DFT results

- MoNb<sub>6</sub>Pd intermetallic (I4/mmm, #139): GGA-PBEsol (remark: without LO-TO splitting) highest Γ-point phonon frequency 240 1/cm
- yttrium palladium mercury germanide (YPdHgGe<sub>2</sub>) (I-4m2, #119), in the YPdZnGe<sub>2</sub> lattice: r²SCAN (remark: without LO-TO splitting) highest Γ-point phonon frequency 334 1/cm
- BaPd2Sn2 (C2/m): MACE-MPA-0 (machine-learned potential) (remark: without LO-TO splitting) highest Γ-point phonon frequency 163 1/cm
- zinc-blende mercury telluride, (001)-plane biaxial strain: -4.5%: BEEF-vdW (remark: without LO-TO splitting) highest Γ-point phonon frequency 104 1/cm [expt.: HgTe (zinc blende, F-43m): highest zone-centre phonon 116 cm⁻¹ (film, 1.5 K, resonant Raman scattering)]